KGdO2 (R-3m) was studied in PET-OMat-S (machine-learned potential), where its V/N equals 17 Å^3/atom.
NaSc3HgSb3As (R3m, rhombohedral) was studied in vdW-DF-C09, where its computed E_gap equals 0.3 eV.
As substituting for Te (site 1 of 2) in Cu2CdGeTe4 (C2) (under +0.75% of biaxial strain in the (110) plane, 1 in 20) was studied in GGA-PBE, where its computed E_gap (HOMO-LUMO) equals 0.000 eV.
The (11-20) surface of Zn2AsBr (R3m) (4.0 Å film) was studied in r2SCAN+rVV10, where its electron affinity equals 3.2 eV.
Within GGA-PBEsol, fluorite-type AuGa2(111) surface (t_film = 3.5 Å) is found to have a surface formation energy of 0.7 J/m².
Within revPBE, MnCr2O4 (I4_1md, tetragonal) is found to have a largest atomic spin magnetic moment of 3.745 μB.
A slab cut parallel to the (001) plane of YS (thickness ≈ 11 Å, La substituted for the outermost Y) was studied in HSE06 (remark: doubtful: this k-mesh is coarse for a metal), where its work function Φ equals 1.8 eV.
In2BAs3(11-20) surface (P3m1, trigonal) (t_film = 4.0 Å) was studied in GGA-PBEsol, where its computed E_gap equals 1.4 eV.
Within PBE+D3(BJ), the (11-20) surface of Al2NP (P3m1) (10.5 Å film) (remark: doubtful: it includes the strain energy of another functional's geometry) is found to have a surface formation energy of 0.5 J/m².
A 2D sheet of ordered MoS0.5Se1.5 (P2/m, monoclinic) (layer count 3) was studied in PBE+D3(BJ), where its avg. NN distance r_NN equals 2.463 Å, its distance between the outermost atomic planes equals 16.02 Å and its average interlayer distance d equals 6.313 Å.
In experiments on SiO2 (amorphous), the ionisation energy is 9.4 eV. Within GGA-PBEsol, SiO2(100) surface (P2_1, monoclinic) (t_film = 4.4 Å) is found to have an ionization potential of 8.4 eV.
Within PBE+D3(BJ), a Bi atom occupying a Si lattice site (BiSi) in α-SrSi2 (1-in-16 replacement) (remark: doubtful: it includes the strain energy of another functional's geometry) is found to have an energy of substitution of 1.0 eV.
CdAlGaSe4 (I-4, tetragonal) was studied in PBEsol+D3, where its V/N equals 24 Å^3/atom.
Within PBE+D3(BJ), TiS2 (P-3m1, trigonal) is found to have an average DOS within approximately ±0.2 eV of the Fermi level of 0.176 states/eV per atom and a Fermi-surface average of v_F of 3.338 10⁵ m/s.
Within PET-OMat-S (machine-learned potential), Li2AgSn2(001) surface (I4_1/amd, tetragonal) (t_film = 5.0 Å) is found to have a surface formation energy of 0.8 J/m².
B2 CuZn was studied in GGA-PBE, where its average DOS within approximately ±0.4 eV of the Fermi level equals 0.251 states/eV per atom, its intraband plasma frequency ω_p (isotropic average) equals 9.607 eV and its bulk resistivity × MFP, directional mean equals 7.233 10⁻¹⁶ Ω m².
Within GGA-PBEsol, an Au atom occupying a Pt lattice site (AuPt) in Mg3Pt2Al (Fd-3m, cubic) (1-in-8 replacement) is found to have an a of 11.82 Å, an average distance from the impurity site to the 12 nearest atoms of 2.844 Å and a ΔV_atom/V_atom of 0.883 %.
Within LDA, a neutral vacant Ni site (VNi) (site 1 of 3) in Ti4IrNi3Si4 (Pm, monoclinic) (24-site supercell, all Δμ = 0 relative to the elemental phases) (remark: doubtful: it includes the strain energy of another functional's geometry) is found to have a formation energy E_f of 2.8 eV.
Cu3AgI4 (P-43m) was studied in GFN1-xTB (tight binding), where its bulk modulus K equals 50 GPa.
In the lab, ZrGeO4 (I41/a) shows a volume of 10.41 Å³/atom (diffraction). Within GGA-PBEsol, ZrGeO4 (Cmmm) is found to have a V/N of 11 Å^3/atom.
Ca4ZnO5(110) surface (I4/m, tetragonal) (t_film = 5.3 Å) was studied in GGA-PBE, where its computed E_gap equals 1.7 eV.
ordered LiTa0.5Nb0.5O3 (R3, rhombohedral) was studied in PBE0@PBE, where its computed E_gap equals 6.8 eV.
Within GGA-PBEsol, ScNbInC(10-10) surface (P6_3mc, hexagonal) (t_film = 5.6 Å) is found to have a work function Φ of 3.7 eV.
Within GGA-PBEsol, F substituting for O (3-fold site) in ZrO2 (Pca21) (1 in 16) is found to have an energy of substitution of 1.2 eV.
Within GGA-PBE, ordered Si0.125Ge0.875 (P-43m, cubic) is found to have a D_calc of 4.775 g/cc, an avg. NN distance r_NN of 2.458 Å, an a of 5.714 Å, a mean bond length at the Si site for 4-fold coordination of 2.442 Å and a mean bond length at the Ge site for 4-fold coordination of 2.479 Å.
Within PBE+D3(BJ), CaCd2P2(11-20) surface (P-3m1, trigonal) (t_film = 6.5 Å) is found to have a surface formation energy of 1.1 J/m².
Within HSE06@PBE, the (110) surface of rutile GeO2 (P42/mnm) (12.7 Å film) is found to have an ionization potential of 9.3 eV.
Within LAK, AgPtAu (C2/c, monoclinic) is found to have an average DOS within approximately ±0.4 eV of the Fermi level of 0.387 states/eV per atom.
Experimentally, RbAlO2 (Fd-3m) has a = 7.91 Å (diffraction). RbAlO2 (Fd-3m, cubic) was studied in GGA-PBEsol, where its a equals 8.044 Å, its D_calc equals 3.687 g/cc, its avg. NN distance r_NN equals 2.140 Å and its mean bond length at the Al site for 4-fold coordination equals 1.742 Å.
V2CrFe(110) surface (P4/mmm, tetragonal) (t_film = 4.0 Å) was studied in SevenNet-l3i5 (machine-learned potential), where its surface formation energy equals 2.6 J/m².
Sr2Sb2BiP (Imma, orthorhombic) was studied in r²SCAN (remark: doubtful: the cell and its end members may not have kept one structure), where its E_mix (ref. SrSbP and SrSbBi, both P4/nmm) equals 33.81 meV per atom.
Within GGA-PBEsol, a (0001) film of Bi (about 8 Å thick, with In for the outermost Bi) (remark: doubtful) is found to have an average DOS within approximately ±0.2 eV of the Fermi level of 0.397 states/eV per atom.